DFT results

L12 ZrIr3, +1% biaxial strain in the (001) plane by LDA -> electronic density of states near the Fermi level (within about 0.2 eV) 0.726 states/eV per atom, avg. Fermi velocity vF 4.981 10⁵ m/s
Sc4InN5 in Immm, orthorhombic by PBEsol -> hole effective mass (harmonic mean over directions) 0.471 m0
In2AlSb3 in I-4m2 by r2SCAN -> atomic volume 33.2 Å^3/atom
wurtzite magnesia in P63mc, hexagonal by r2SCAN (remark: doubtful: it includes the strain energy of another functional's geometry) -> E − E_rocksalt 117.9 meV/atom
MgHfHg6 in P-6m2 by PET-OMat-S (machine-learned potential) -> atomic volume 22.2 Å^3/atom
MoTe2 in Pa-3 by SevenNet-l3i5 (machine-learned potential) (remark: doubtful: it includes the strain energy of another functional's geometry) -> ΔHf -0.01 eV per atom; vs measured: MoTe2 (P21/m): formation enthalpy -84 kJ/mol (powder, 298.15 K, quoted from O'Hare and Hope)
Ti2Pt2S4Te3Se, atomically thin sheet by PBE (remark: doubtful) -> electron work function 4.59 eV
TaWAl2N4 in P3m1, trigonal by PET-MAD-S 1.6 (machine-learned potential) -> lowest zone-centre optic mode frequency (negative when imaginary) 45.88 cm⁻¹